Computed values

We ran r2SCAN on AgCdAlSe3 (Cm) (remark: without LO-TO splitting) and found that its highest phonon wavenumber at q = 0 (without LO–TO splitting) is 384 1/cm.
We ran HSE06 on InAl5As3Sb3 (P3m1, #156) (-1% biaxial strain in the (11-20) plane) and found that its mean atomic volume is 27 Å³ per atom.
We ran r2SCAN+D3(BJ) on Sr3Ga3Ge2SbO14 (P321, #150) and found that its mean atomic volume is 13 Å³ per atom.
When Cs2BaZn2Se3S (Cm, #8) is calculated with HSE06, the volumetric mass density is 4.430 g/cm³, the mean nearest-neighbour (NN) spacing is 2.778 Å, the length of lattice vector a is 16.97 Å, the lattice constant b is 4.335 Å, the unit-cell edge length c is 8.957 Å and the conventional unit cell angle β is 114.0 °.
We ran HSE06 on ordered Ta1.5Nb0.5C (Pm, #6) and found that its DOS within ~0.2 eV of E_F is 0.217 states/eV per atom.
We ran r2SCAN+SOC on La2PtZn (Amm2, #38) and found that its E_f is -0.8 eV per atom.
We ran PBEsol on wolframite NiWO4 (+2% biaxial strain in the (001) plane, other dimensions held) (remark: not the ground state) and found that its lowest zone-centre optic mode frequency (negative when imaginary) is 90.42 1/cm.
When SiC (P42/mnm, #136) is calculated with TASK, the calculated band-gap energy is 2.9 eV. Experimentally, SiC (4H, P63mc) has a band gap of 3.26 eV (300 K).
When Y2SH4 (R-3m, #166) is calculated with LDA, the lowest zone-centre optic mode frequency (negative when imaginary) is 120.4 1/cm.
When Cs3SeO4H (P-43m, #215) is calculated with r2SCAN, the directionally averaged hole effective mass (harmonic mean) is 0.655 m₀.
We ran RPA@r2SCAN on anti-CdI2-type Ti2O (P-3m1) and found that its E_f is -1.9 eV per atom.
We ran B1WC on stishovite (SiO2) (P42/mnm) (-3% uniaxial strain along [100]) and found that its calculated minimum direct energy gap is 7.535 eV. Experiment gives unstrained SiO2 (P42/mnm) an optical gap of 8.75 eV (single crystal, 290 K, optical absorption threshold).
We ran optB86b-vdW on TiPS (P4/nmm) and found that its E_f is -1.1 eV per atom.
When CrRh4 (I4/m, #87) is calculated with PBEsol, the DOS within ~0.2 eV of E_F is 1.131 states/eV per atom, the spin polarization near the Fermi level is 9.98 % and the largest on-site spin moment is 1.546 μ_B.
We ran LDA on GeBi2Se4 (R-3m, #166) (at 1.5 GPa) and found that its lowest zone-centre optic mode frequency (negative when imaginary) is 39.31 1/cm.
We ran PBEsol on K2ThSnS4 (P2/m) and found that its low-frequency dielectric constant is 22.
When B19 WIr (Pmma) (-1.5% biaxial strain in the (100) plane) is calculated with PBEsol, the mean atomic volume is 14 Å³ per atom. Experiment gives unstrained WIr (Pmma) a volume of 14.78 Å³/atom (diffraction).
We ran SevenNet-l3i5 (machine-learned potential) on Sc2Cd (P63/mmc, #194) and found that its E_f is -0.2 eV per atom.
When Cd6S5Se (R3m, #160) is calculated with PET-OMAD-S (machine-learned potential), the lowest zone-centre optic mode frequency (negative when imaginary) is 22.57 1/cm, the directionally averaged lattice thermal conductivity κ_L at room temperature is 6.906 W m⁻¹ K⁻¹, the lattice thermal conductivity perpendicular to the c axis at room temperature is 6.977 W m⁻¹ K⁻¹, the κ_L along the c axis at room temperature is 6.764 W m⁻¹ K⁻¹ and the orientation-averaged phonon thermal conductivity at room temperature for isotopically pure material is 7.135 W m⁻¹ K⁻¹.
We ran PBEsol+SOC on YSc2InN4 (Cmmm, #65) and found that its calculated minimum direct energy gap is 0.709 eV.
We ran PBE0-1/3 on HP3-SiS2 (+1.6% biaxial strain in the (001) plane) and found that its mean atomic volume is 23 Å³ per atom. Experiment gives unstrained SiS2 (I-42d) a volume of 21.34 Å³/atom (diffraction).
We ran SCAN+rVV10 on Nb2CrMn (Fm-3m) (+2% uniaxial strain along [001]) and found that its calculated band-gap energy is 0.0 eV.
We ran optB86b-vdW on Pt2PdZn4 (I4/mmm, #139) and found that its DOS within ~0.2 eV of E_F is 0.266 states/eV per atom.
We ran PBEsol on NaKTe (F-43m) and found that its ν_H is 0.326, its longitudinal sound velocity v_l (polycrystalline) is 3.034 km/s, its aggregate shear-wave velocity V_S is 1.542 km/s and its elastic Debye temperature θ_D is 152.7 K.